Calculated properties

Task: estimate the r²SCAN result for Np2Rh2In [#127].
Answer: maximum magnetic moment on an individual atom 3.42 μB, saturation magnetisation μ_0M_s 0.00 T, magnitude of the spin polarisation of the Fermi-level density of states 0.0 % and FM stabilisation energy against the most favourable competing order -9 meV per magnetic atom

Q: What does r²SCAN give for MnCrSbO6 [#102]?
A: The ΔHf is -1.97 eV per atom.

Task: estimate the r²SCAN result for Zr2Al [I4/mmm] (remark: the magnetic order is undecided).
Answer: net spin moment 0.15 μB/atom

Q: What does r²SCAN give for KCuC2 [P42/mmc]?
A: The clamped-ion permittivity ε∞ computed with the r2SCAN functional is 3.83.

Q: What does r²SCAN give for MnPdAu [#129]?
A: The mass per unit volume is 12.44 g cm⁻³, the atomization energy per atom is 3.93 eV per atom and the electronic density of states at the Fermi level N(EF) is 0.302 per eV per atom.

Q: What does r²SCAN+rVV10 give for NaLuS2 [#166]?
A: The net spin moment is 0.00 μB/atom.

Q: What does r²SCAN+rVV10 give for Sr3ThAs2Te2 [#166]?
A: The volume is 32.7 A^3/atom.

Task: estimate the HSE06 result for CrOF [Pmn21].
Answer: theoretical band gap Eg 3.91 eV

Task: estimate the r²SCAN+U result for CaFe2O4 [#4].
Answer: theoretical min. direct gap 3.45 eV
In experiments on CaFe2O4 (Pnma), the band gap is 1.9 eV (p-type).

Q: What does PBE give for CuAlO2 [#119]?
A: The net spin moment is 0.00 μB/atom.

Task: estimate the r²SCAN result for KMgZr2F11 [#8].
Answer: net spin moment 0.00 μB/atom

Task: estimate the HSE06 result for OsPS [#14].
Answer: theoretical min. direct gap 2.06 eV

Q: What does PBE give for NdPt2B [#180]?
A: The mass per unit volume is 13.02 g cm⁻³, the energy above the convex hull of competing phases is -61 meV per atom and the electronic density of states at the Fermi level N(EF) is 0.27 per eV per atom.

Q: What does r²SCAN give for K2OsBr6 [#139]?
A: The maximum magnetic moment on an individual atom is 1.25 μB, the saturation magnetisation μ_0M_s is 0.00 T and the FM stabilisation energy against the most favourable competing order is -27 meV per magnetic atom.

Q: What does r²SCAN give for BaZnMnN2 [#129]?
A: The mass per unit volume is 6.50 g cm⁻³, the energy above the convex hull of competing phases is 159 meV per atom and the atomization energy per atom is 3.76 eV per atom.

Q: What does r²SCAN+rVV10 give for NaMo2O4 [P-1]?
A: The ΔHf is -2.08 eV per atom.

Task: estimate the r²SCAN result for Ba2ThSb4 [#166].
Answer: mass per unit volume 6.26 g cm⁻³, energy above the convex hull of competing phases 86 meV per atom, atomization energy per atom 3.92 eV per atom and electronic density of states at the Fermi level N(EF) 0.12 per eV per atom

Task: estimate the r²SCAN result for cubic perovskite CaCoO3.
Answer: mass per unit volume 4.75 g cm⁻³, atomization energy per atom 4.98 eV per atom and electronic density of states at the Fermi level N(EF) 0.528 per eV per atom

Q: What does r²SCAN give for Y3Ir [Pnma]?
A: The theoretical band gap Eg is 0.00 eV.
In the lab, Y3Ir (Pnma) shows a band gap of 0 eV (metallic, no gap).

Q: What does r²SCAN+U fit to orders, Monte Carlo give for MnFe2O4 [#74] (transition: Curie)?
A: The Curie temperature TC by total-energy mapping is 807 K.
As measured, MnFe2O4 (inverse spinel) has a Curie temperature of 573 K.

Task: estimate the r²SCAN result for Li7Si2O6(AsO4) [#8].
Answer: ΔHf -2.46 eV per atom

Q: What does G0W0@r²SCAN give for BPO4 [C2221]?
A: The smallest direct quasiparticle gap from G0W0 on top of r2SCAN is 10.69 eV and the Eg,dir − Eg (G0W0 on r2SCAN) is 0.00 eV.

Q: What does r²SCAN give for Ca5GaSi2 [I4/mcm]?
A: The volume is 27.8 A^3/atom.

Task: estimate the r²SCAN+rVV10 result for Th(PO2Cl2)(PO4) [P21/c].
Answer: compression modulus 39 GPa